L12 Ni3Sn(111) (film thickness 4.2 Å) was studied in r²SCAN, where its mean density of states in a window of roughly ±0.2 eV centred on EF equals 1.551 states/eV per atom. Ga substituting for Sn in Pd6SnTe2 (space group Cm) (1 in 4) was studied in N12 (remark: doubtful: it includes the strain energy of another functional's geometry), where its substitutional energy equals 0.14 eV. Au2Ag(100) (space group Pnma) (film thickness 5.8 Å) was studied in HSE (remark: doubtful: it includes the strain energy of another functional's geometry), where its surface energy σ equals 1.00 J m-2. A slab cut parallel to the (10-10) plane of Sc3Ru2NiSn3 (thickness ≈ 13 Å, indices referred to the ordered cell, Lu substituted for the outermost Sc) was studied in GGA-PBEsol, where its avg. NN distance rNN equals 2.668 angstrom, its z_max − z_min of the atomic positions equals 11.41 angstrom and its first-neighbor distance from a substitutional site to the film's host atoms equals 2.680 angstrom. Within GGA-PBEsol, Ru_{Mg} (site 1 of 2) in magnesium orthosilicate (space group P-3m1) (1-in-8 replacement) is found to have a substitutional energy of 6.63 eV. Within HSE, IrNi3(110) (space group P4/mmm) (film thickness 11.0 Å) is found to have a theoretical band gap of 0.00 eV. V_{C}^{0} in Sn2Ge3C (space group Cm) (supercell size: 30 atoms, reference: pure elements) was studied in SOGGA (remark: doubtful: it includes the strain energy of another functional's geometry), where its energy of formation equals -1.88 eV. Within HSE, Be_{Al} in Ga2AlBAs4 (space group P-42m) (1-in-8 replacement) is found to have a theoretical largest energy gap near the Fermi level of 1.147 eV and a theoretical electronic gap between occupied and empty levels of 0.000 eV. Within r²SCAN, Ti substituting for Hf (site 3 of 4) in Hf7C2N5 (space group I4/mmm) (14.3% Ti) is found to have a lattice parameter along the a axis of 3.193 angstrom, a lattice parameter c of 31.83 angstrom, a mean dopant–neighbour distance over the 6 closest atoms of 2.261 angstrom and a volumetric strain based on volume per atom of -2.240 %. Within GGA-PBEsol, indium nitride (space group I4/mmm) ((001) biaxial strain, ε∥ = -2.4%) (remark: doubtful: the average over energy may be far from the value at the Fermi level itself, and can even change the other way) is found to have a mean density of states in a window of roughly ±0.4 eV centred on EF of 0.100 states/eV per atom. Within r²SCAN+D3(BJ), Hf_{Ga} in gallium(II) sulfide (space group R-3m) (1-in-14 replacement) is found to have a theoretical largest energy gap near the Fermi level of 1.170 eV and a theoretical electronic gap between occupied and empty levels of 0.000 eV. In the lab, GaS (3-layer polytype, R-3m) shows a band gap of 2.55 eV (film, room-temperature photoluminescence). V_{Cl}^{0} in a sheet of cadmium chloride (Cl-rich limit, 36-atom supercell) was studied in GGA-PBEsol, where its energy of formation equals 3.41 eV. Within r²SCAN+rVV10, La2YNi2B2N3(100) (space group I4/mmm) (film thickness 7.3 Å) is found to have a surface energy σ of 1.85 J m-2. Ta2VC2Si (space group I4mm) was studied in r²SCAN+SOC, where its mean density of states in a window of roughly ±0.4 eV centred on EF equals 0.377 states/eV per atom. The (110) surface of Sn4BiTe5 (space group I4/m) (14.1 Å film) was studied in GGA-PBEsol, where its theoretical band gap equals 0.00 eV. Within HSEsol, Ag_{Nb} in Cu3Au-type NbIr3 (25% Ag-doped) is found to have a mean density of states in a window of roughly ±0.4 eV centred on EF of 0.499 states/eV per atom. Within HSE, Zr2Co6B (space group Fm-3m) is found to have a mean density of states in a window of roughly ±0.4 eV centred on EF of 0.366 states/eV per atom, a spin polarisation near the Fermi level of -55.83 % and a largest local spin magnetic moment μ_spin of 1.483 μB. YGaGe(11-20) (space group P3m1) (film thickness 10.3 Å) was studied in r²SCAN+D3(BJ)-ATM (remark: doubtful: the cells may differ in a second way, such as a distortion that only some of them made, so their differences needn't come from the stated change), where its surface energy σ equals 1.08 J m-2. Within GGA-PBEsol, InGa2Sn(101) (space group P4/nmm) (film thickness 12.3 Å) is found to have a work function Φ of 4.11 eV. Al_{Ni} in Ti3Ni (space group Imm2) (20% Al-doped) was studied in rVV10, where its mean density of states in a window of roughly ±0.4 eV centred on EF equals 1.206 states/eV per atom. In_{Mo} (next to 6 Se) in NbMo3Se4Te4 (space group P3m1) (1-in-9 replacement) was studied in HSE (remark: doubtful: it includes the strain energy of another functional's geometry), where its substitutional energy equals 3.35 eV. Within r²SCAN, As_{Ga}^{0} (site 4 of 4) in ordered Ga0.8Al0.2As (space group Cm) (supercell size: 30 atoms, reference: pure elements) is found to have an energy of formation of 2.43 eV. The (110) surface of MgCoZn12 (space group C2/m) (11.7 Å film) was studied in HISS, where its work function Φ equals 4.35 eV. Within LDA, MgSc2Hf(10-10) (space group R-3m) (film thickness 5.5 Å) (remark: doubtful: it includes the strain energy of another functional's geometry) is found to have a surface energy σ of 1.52 J m-2.